First-principles data

Crystal	Space group	System	experiment	Functional	Remark	Result
Cu15InAl16Te16S16	P1	no spin	-	B3LYP	-	computed Eg 2.01 eV
AlGeO6Sb	#102	-	-	HSE06	-	computed direct band gap 3.99 eV; computed E_gap with SO coupling 3.99 eV
ZnGeP2	P-42c	-	ZnGeP2 (I-42d): volume = 20.05 Å³/atom (diffraction)	r2SCAN	-	mean atomic volume 19.9 A^3/atom
CsMgO4V	#62	start: r²SCAN	-	G0W0 from r²SCAN	-	lowest direct Eg^QP (G0W0 from r2SCAN) 6.84 eV; lowest direct bandgap relative to the fundamental bandgap (one-shot GW from r2SCAN) 0.00 eV
Bi2GeO5	#36	-	Bi2GeO5 (orthorhombic, Cmc21): optical gap = 3.35 eV (powder, nanostructure, from absorption edge near 370 nm, nanosheet microflowers, UV-vis diffuse reflectance)	HSE06	-	computed direct band gap 3.86 eV
F11NTa2Zn2	#65	-	-	derived from HSE06, and from the study of self-trapping (r²SCAN, with the carrier's self-interaction removed), with any spin-orbit correction	-	computed band gap (including any spin-orbit correction) minus the self-trapped hole level depth 1.74 eV
L12 ScAl3	Pm-3m	-	-	r2SCAN	-	majority-minus-minority spin polarisation of the current 0.00 %; ωp,min over all directions 5.94 eV; largest principal plasma frequency 5.94 eV; ρ0λ 13.2 10⁻¹⁶ Ω m²; ρλ along the best axis 13.2 10⁻¹⁶ Ω m²; resistivity–mean free path product along the least favorable axis 13.2 10⁻¹⁶ Ω m²
CdO6Sb2	#162	-	-	r2SCAN	-	bulk modulus B0 128 GPa
CaFNaO4SiSr (111) surface	#69	-	-	r2SCAN	-	valence band maximum below the vacuum level 5.84 eV
CuK3O32Pd24Pr4	#44	-	-	PBEsol	4f levels left out	computed Eg 0.00 eV
Be7Ge8P16Si	#81	-	-	r²SCANh	-	mean atomic volume 17.5 A^3/atom
PbRu4SnZr2 (112) surface	#123	-	-	r2SCAN	-	E_vac − EF 4.09 eV